Lattice constant c: calculated and measured

GdGa2 (P6/mmm). In the lab it is 4.141 Å (AlB2 type, X-ray diffraction). Calculations give 4.072 Å with PBEsol.

akimotoite (MgSiO3) (R-3). Measurements give 13.559 Å (ilmenite type), 13.561 Å (single crystal, single-crystal X-ray diffraction), 13.558 Å (single crystal, single-crystal X-ray diffraction) and 13.511 Å (akimotoite (ilmenite type), 298 K, X-ray diffraction). Calculations give 13.52 Å with r2SCAN+rVV10, 13.56 Å with HSE06, 13.54 Å with r2SCAN, 13.72 Å with PBE, 13.58 Å with PBEsol, 13.56 Å with PBE0, 13.84 Å with revPBE and 13.75 Å with BEEF-vdW.

LiScS2 (R-3m). Experiment gives 18.318 Å (α-NaFeO2 type). Calculations give 17.99 Å with PBEsol and 18.26 Å with PBE.

Sr2Mn3As2O2 (I4/mmm). Experiment gives 18.822 Å (300 K, neutron powder diffraction), 18.818 Å (powder X-ray diffraction), 18.738 Å (4 K, neutron powder diffraction) and 18.84 Å. Calculations give 18.43 Å with PBEsol.